DFT results

When triclinic Rb$_{2}$InBiBr$_{5}$Cl (space group P1) is calculated with r²SCAN, the ΔE$_{f}$ is -1.45 eV/atom.
When Ag at the Sn position (Ag$_\text{Sn}$) in α-PbO2-type SnO$_{2}$ (space group Pbcn) (sublattice concentration 1/8) is calculated with HSE06, the calculated largest spacing between adjacent energy levels near the Fermi level is 1.432 eV, the calculated E$_{gap}$ (HOMO-LUMO) is 1.432 eV, the net spin magnetic moment per cell is 1 μB and the largest local magnetic moment (spin contribution) is 0.351 μB. When SnO2 (Pbcn) is measured, the band gap is 3.74 eV (film, optical transmission).
We ran GGA-PBEsol on tetragonal Ta$_{2}$NbMo$_{3}$ (space group P4/mmm) and found that its stiffness matrix element C33 is 410.7 GPa, its stiffness matrix element C44 is 73.23 GPa, its Poisson's ratio (Hill) is 0.331, its longitudinal sound velocity v$_{l}$ (polycrystalline) is 5.393 km s⁻¹, its polycrystalline transverse sound velocity is 2.711 km s⁻¹ and its Debye characteristic temperature from elastic data is 356.8 K.
When NiAs-type SnCu is calculated with HSE06, the N(E) within ~0.4 eV of E$_{F}$ is 0.286 states/eV per atom.
When the (10-10) surface of Sr3AuIn3Ge2 (space group P-62m) (13.0 Å film) is calculated with GGA-PBEsol, the surface energy is 0.80 J/m².
We ran r²SCAN on Te at the Ta position (Te$_\text{Ta}$) in ferroelectric LiTaO$_{3}$ (x_Te = 25%) and found that its a is 5.151 Å, its ⟨d⟩ from the doped site to its 6 NNs is 2.052 Å and its per-atom volume change ΔV/V$_{0}$ is 1.244 %.
We ran SevenNet-0 (machine-learned potential) on the neutral O interstitial (O$_\text{i}$) in rhombohedral Ti$_{2}$CSb (space group R-3m) (28-atom cell, μ$_{i}$ = μ$_{i}$(pure element)) and found that its ΔE$_{f}$ is -2.00 eV.
We ran r²SCAN on NdRh2B2C (space group I4/mmm) and found that its V/N is 12.7 A^3/atom.